DFT results

Compound & Symmetry & measured & Theory & Bulk elastic modulus [GPa] \\
\hline
Mg₃Rh₂Hg & P4/mmm & - & r²SCAN & 98 \\
Freon 12 (CCl₂F₂) & Fdd2 & - & r2SCAN+rVV10 & 9 \\
monoclinic tantalum(IV) telluride & C2/m & - & r2SCAN+rVV10 & 41 \\
MnNiAs & F4̄3m & - & r²SCAN & 128 \\
Y₄AsSe₃ & I4/mmm & - & r²SCAN & 83 \\
cubic perovskite potassium metaniobate & - & KNbO3 (orthorhombic, Amm2): bulk modulus 143 GPa (300 K, isothermal, Murnaghan fit up to 12 GPa, X-ray diffraction under pressure) & r²SCAN & 195 \\
aluminium trifluoride (AlF₃) & C2/m & AlF3 (R-3c): bulk modulus 53.06 GPa (powder, 295 K, diamond-anvil X-ray diffraction) & r²SCAN & 35 \\
La₈Hf₁₅Ir₁₆Cu & P4̄m2 & - & PBEsol & 139 \\
ScIr3B2 & P6/mmm & - & r²SCAN & 273 \\
TiNbSn & Cmcm & - & r²SCAN & 134 \\
MgNiMn₃O₈ & P6₃mc & - & r2SCAN+U & 166 \\
Na₂Ni₇O₁₄ & P1̄ & - & r2SCAN+U & 68 \\
Sr15Cu8SnO24 & P1 & - & r2SCAN+U & 103 \\
Sc₆C₃Se₂ & C2/m & - & r²SCAN & 102 \\
CuTa2S4 & P3m1 & - & r2SCAN+D4 & 67 \\
InSnTe & R3̄m & - & r2SCAN+rVV10 & 27 \\
Sc₁₆MgAl₄₇ & I4/mmm & - & r²SCAN & 93 \\
ScTi2N & Cmmm & - & PBEsol & 125 \\
Zn₈TeSe₇ & F4̄3m & - & r²SCAN & 63 \\
TiNb₇Si₈O₃₂ & I4̄2m & - & r²SCAN & 220 \\
NbRhTe₅ & Cmcm & - & r2SCAN+rVV10 & 40 \\
KInSe2 & I4/mcm & - & r2SCAN+rVV10 & 27 \\
MnV₂O₅ & Cmcm & - & r2SCAN+U+rVV10 & 171 \\
Ca₄TeS₃ & Pm3̄m & - & r²SCAN & 53 \\